hybrid DFT (HSE06) predicts that Y₃AsTe₃ in P6₃/m has a calculated E_g of 0.57 eV.

In experiments on NH4MnAs3S6 (R3), the band gap is 2.08 eV (optical absorption edge). hybrid DFT (HSE06) predicts that NH₄MnAs₃S₆ in R3 has a calculated E_g of 2.90 eV.